Simulation summary

## CoGe2Al6 [#189]
r2SCAN results
calculated energy gap: 0.00 eV

## Ca2AuAl7 [#115]
r2SCAN results
volume: 20.5 Å³ per atom

## KRbNa2S2 [#99]
WC results
frequency of the lowest Γ-point optical mode (negative values denote imaginary frequencies): 76.77 cm-1

## normal spinel Zn2SnO4 [Fd-3m], on the lattice of Zn2PbO4
AM05 results
remark: without LO-TO splitting
ω_max(Γ): 612 cm-1
measured: unstrained Zn2SnO4 (inverse spinel, Fd-3m): highest zone-centre phonon = 667 cm⁻¹ (ceramic, 300 K, Raman spectroscopy)

## Ge3Si2C [#119], +1% (001) biaxial strain
PBEsol+D3(BJ) results
D(E) averaged from about 0.2 eV below to about 0.2 eV above E_F: 0.047 states/eV per atom

## ordered Sc0.75In0.25N [#59]
r2SCAN results
remark: without LO-TO splitting
ω_max(Γ): 656 cm-1

## chalcopyrite CuGaSe2 [#122], +0.8% [100] uniaxial strain
PBEsol results
frequency of the lowest Γ-point optical mode (negative values denote imaginary frequencies): 63.02 cm-1

## SrCd2O3 [#71]
r2SCAN+D4 results
frequency of the lowest Γ-point optical mode (negative values denote imaginary frequencies): -126.6 cm-1

## CuAu-ordered CuAlSe2
RPA@r2SCAN results
E_f: -0.71 eV per atom

## HfZn2Ga [F222]
r2SCAN results
volume: 16.6 Å³ per atom

## LaFeO3 [#74]
PBEsol+SOC results
net magnetization: 0.58 μB/atom
measured: LaFeO3 (orthorhombic perovskite, Pnma): saturation moment per atom = 0.0088 μB (single crystal, in a saturating field, weak ferromagnetic moment of canted antiferromagnet)

## HfZr2GeO8 [P2/m]
HSE06 results
volume: 11.8 Å³ per atom